Calculated properties

crystal & symmetry & system & functional & remark & result & expt. \\
\hline
tetragonal CuFeBi & P4/nmm & uniaxial [001] strain of +1.6%, laterally clamped & HSE06 & - & DOS near EF (about ±0.2 eV) 0.265 states/eV per atom; DOS spin polarization near EF 2.62 %; max. atomic spin moment ms 3.108 μB & - \\
Hf2NiSi2 & C2/m & +1.2% biaxial strain in the (001) plane & PBEsol & - & atomic volume 15.5 Å3/atom & - \\
LaHfNO2 & Pmma & at 2.5 GPa & HSE06@PBE & - & calculated VBM–CBM gap 2.50 eV & LaHfNO2 (Pnma) at ambient pressure: band gap = 3.35 eV \\
WS₂ & - & two-dimensional crystal & PET-OMat-S (machine-learned potential) & without LO-TO splitting & top zone-centre optical mode 425 cm-1 & - \\
hexagonal Y₃InN₂ & P6₃/mmc & - & r2SCAN & - & cell length a 3.504 Å; unit-cell edge length c 21.38 Å; D_calc 5.983 g/cm^3; ⟨dNN⟩ 2.559 Å & - \\
tetragonal V₂CrTi & P4/mmm & - & PBEsol & without LO-TO splitting & top zone-centre optical mode 293 cm-1 & - \\
tetragonal Ca₅Au₄Pb & P4/mmm & - & r2SCAN & - & D_calc 8.015 g/cm^3; ⟨dNN⟩ 3.159 Å; cell length a 3.647 Å; unit-cell edge length c 18.62 Å; ⟨d⟩ from the Pb site to its 14 NNs 3.533 Å & - \\
C4H10N4S2 & P-1 & at 4 GPa & HSE06+D3 & - & calculated minimum vertical band gap 4.578 eV & - \\
tetragonal Nb₄Sn₄BiSb₃ & I4mm & - & PBEsol & - & DOS near EF (about ±0.4 eV) 0.330 states/eV per atom & - \\
orthorhombic La₂LuSn₂ & Immm & - & r2SCAN & - & DOS near EF (about ±0.2 eV) 0.814 states/eV per atom; GH 36.48 GPa; Young's modulus (Voigt–Reuss–Hill average) 90.28 GPa; VRH Poisson's ratio 0.237; polycrystalline longitudinal elastic wave velocity vl 3.831 km s⁻¹; transverse sound velocity vt of the polycrystalline aggregate 2.248 km s⁻¹ & - \\
SrZnOTe & P63mc & - & evGW0@PBEsol & - & calculated VBM–CBM gap 3.24 eV & - \\
cubic LiMgPtPb & F-43m & - & vdW-DF3-opt1 & - & atomic volume 17.8 Å3/atom & - \\
monoclinic SiSTe & P2/m & - & r2SCAN+rVV10 & - & DOS near EF (about ±0.2 eV) 0.146 states/eV per atom; GH 13.99 GPa; Young's modulus (Voigt–Reuss–Hill average) 37.20 GPa; VRH Poisson's ratio 0.329; polycrystalline longitudinal elastic wave velocity vl 3.496 km s⁻¹; transverse sound velocity vt of the polycrystalline aggregate 1.765 km s⁻¹ & - \\
tetragonal Ca₂Cu₂CoO₂S₂ & I4/mmm & in the unit cell of Sr₂Cu₂CoO₂S₂ & r2SCAN & - & net magnetization 0.24 μ_B/atom & - \\
orthorhombic Ag₂InAsS₄ & Fmm2 & - & HSE06 & doubtful: the cells may differ in a second way, such as a distortion that only some of them made, so their differences needn't come from the stated change & calculated VBM–CBM gap 1.43 eV & - \\
cubic MgZn₃Po₄ & P-43m & - & HSE06 & - & atomic volume 33.2 Å3/atom & - \\
triclinic Ag₂HgBr₂I₂ & P1 & - & r2SCAN+SOC & - & hole eff. mass (directional harmonic avg.) 0.550 mₑ & - \\
KBi2NbSe6 & C2/m & - & r2SCAN & doubtful: it includes the strain energy of another functional's geometry & formation energy from the elements -0.64 eV/atom & - \\
trigonal MgZn₂O₃ & P-3m1 & - & PBEsol+U & - & calculated minimum vertical band gap 2.313 eV & MgZn2O3 (alloy, P63mc): band gap = 3.99 eV (film, optical transmission) \\
orthorhombic PbSn₂Se₃ & Immm & - & r2SCAN & - & atomic volume 28.0 Å3/atom & - \\
tetragonal VIr₄Pd₃ & I4/mmm & in the unit cell of VIr₄Ni₃ & HSEsol & - & DOS near EF (about ±0.2 eV) 0.562 states/eV per atom & - \\
tetragonal MgTe & P4₂/mnm & under uniaxial strain of +1% in the [100] direction & HSE06+BSE & - & R at 589 nm 21.53 %; refractive index at 589 nm 2.731 & - \\
monoclinic BaCuBiS₃ & P2₁/m & uniaxial [010] strain of +1.5%, laterally clamped & GW (G₀W₀@r2SCAN) & - & calculated VBM–CBM gap 1.38 eV & - \\
cubic Mg₂C & Fm-3m & under uniaxial strain of +1% in the [111] direction & PBEsol+D3(BJ) & - & strain energy 0.595 meV atom⁻¹; uniaxial stress (tension positive) 1.540 GPa & - \\